We ran vdW-DF3-opt2 on Nb in Im-3m and found that its elastic tensor component C33 is 254 GPa, its elastic tensor component C44 is 13.4 GPa and its elastic tensor component C66 is 13.4 GPa. When it is measured, the C44 is 28.73 GPa (bcc, single crystal, 300 K, adiabatic). We ran r2SCANh on fcc Cu and found that its elastic tensor component C33 is 189 GPa. When MgCr2O4 in Cmcm is calculated with PBE0, the elastic tensor component C33 is 389 GPa, the elastic tensor component C44 is 137 GPa and the elastic tensor component C66 is 121 GPa. We ran BLYP on fluorite CdF2 and found that its elastic tensor component C33 is 158 GPa, its elastic tensor component C44 is 14.6 GPa and its elastic tensor component C66 is 14.6 GPa. As measured, it has a C44 of 21.8 GPa. We ran RPBE on C11b MoSi2 and found that its elastic tensor component C33 is 481 GPa, its elastic tensor component C44 is 190 GPa and its elastic tensor component C66 is 183 GPa. In experiments on it, the C33 is 514.5 GPa, the C44 is 204.2 GPa and the C66 is 193.6 GPa. We ran r2SCAN+D4 on scheelite LiGdF4 and found that its elastic tensor component C33 is 164 GPa, its elastic tensor component C44 is 38.6 GPa and its elastic tensor component C66 is 24.6 GPa. We ran RPBE on α-Zr in P63/mmc and found that its elastic tensor component C33 is 158 GPa, its elastic tensor component C44 is 28.6 GPa and its elastic tensor component C66 is 41.4 GPa. Experimentally, it has a C33 of 165.17 GPa (hcp, single crystal, 298 K), a C44 of 32 GPa (hcp, single crystal, 298 K) and a C66 of 43.2 GPa (α, single crystal, 73 K). When post-perovskite CaPtO3 is calculated with PBEsol, the elastic tensor component C33 is 324 GPa, the elastic tensor component C44 is 66.7 GPa and the elastic tensor component C66 is 85.5 GPa. We ran PBEsol on alunite (KAl3(SO4)2(OH)6) and found that its elastic tensor component C33 is 71.1 GPa, its elastic tensor component C44 is 42.8 GPa and its elastic tensor component C66 is 68.8 GPa. We ran HSE06+D3 on Cr2GaC in P63/mmc and found that its elastic tensor component C33 is 258 GPa, its elastic tensor component C44 is 112 GPa and its elastic tensor component C66 is 99.3 GPa. When colquiriite-type LiSrAlF6 is calculated with revPBE+D3, the elastic tensor component C33 is 93.1 GPa, the elastic tensor component C44 is 41.1 GPa and the elastic tensor component C66 is 30.8 GPa. When NbRh3 in Pm-3m is calculated with HSE06+D3, the elastic tensor component C33 is 515 GPa, the elastic tensor component C44 is 234 GPa and the elastic tensor component C66 is 234 GPa. We ran vdW-DF-cx on TiBe12 in I4/mmm and found that its elastic tensor component C33 is 284 GPa, its elastic tensor component C44 is 126 GPa and its elastic tensor component C66 is 114 GPa. When ZrSiS in P4/nmm is calculated with r2SCAN0, the elastic tensor component C33 is 243 GPa, the elastic tensor component C44 is 98.0 GPa and the elastic tensor component C66 is 129 GPa. We ran LDA on half-Heusler TiNiSn and found that its elastic tensor component C33 is 263 GPa, its elastic tensor component C44 is 74.0 GPa and its elastic tensor component C66 is 74.0 GPa. We ran HSEsol on Yb2Ti2O7 in Fd-3m and found that its elastic tensor component C33 is 397 GPa, its elastic tensor component C44 is 112 GPa and its elastic tensor component C66 is 112 GPa. When CuSiO3·H2O dioptase is calculated with optB86b-vdW, the elastic tensor component C33 is 159 GPa, the elastic tensor component C44 is 38.6 GPa and the elastic tensor component C66 is 38.8 GPa. When Ca3Al2Si3O12 in Ia-3d is calculated with HSE06+D3, the elastic tensor component C33 is 338 GPa, the elastic tensor component C44 is 107 GPa and the elastic tensor component C66 is 107 GPa. Measurements on it find a C44 of 104.6 GPa (grossular, garnet, single crystal, 298 K, 99 mol% grossular). We ran LAK on NdB6 in Pm-3m and found that its elastic tensor component C33 is 482 GPa, its elastic tensor component C44 is 73.2 GPa and its elastic tensor component C66 is 73.2 GPa. As measured, it has a C44 of 59 GPa (single crystal, 200 K, ultrasonic). When fcc Al is calculated with r2SCAN0, the elastic tensor component C33 is 162 GPa, the elastic tensor component C44 is 45.5 GPa and the elastic tensor component C66 is 45.5 GPa. Experimentally, Al (Fm-3m) has a C44 of 28.4 GPa (fcc, single crystal, 298 K). We ran r2SCAN+D4 on cubic GaAs and found that its elastic tensor component C33 is 120 GPa, its elastic tensor component C44 is 61.7 GPa and its elastic tensor component C66 is 61.7 GPa. When GaAs (F-43m) is measured, the C44 is 60 GPa (cubic). When ZnAl2O4 spinel in Fd-3m is calculated with PBE0, the elastic tensor component C33 is 305 GPa, the elastic tensor component C44 is 151 GPa and the elastic tensor component C66 is 151 GPa. In the lab, ZnAl2O4 (Fd-3m) shows a C44 of 139 GPa (spinel, single crystal, 298 K, Brillouin scattering). When terbium iron garnet (Tb3Fe5O12) is calculated with r2SCAN+U, the elastic tensor component C33 is 274 GPa, the elastic tensor component C44 is 76.1 GPa and the elastic tensor component C66 is 76.1 GPa. We ran MS2 on rock-salt YSb in Fm-3m and found that its elastic tensor component C33 is 156 GPa, its elastic tensor component C44 is 23.3 GPa and its elastic tensor component C66 is 23.3 GPa.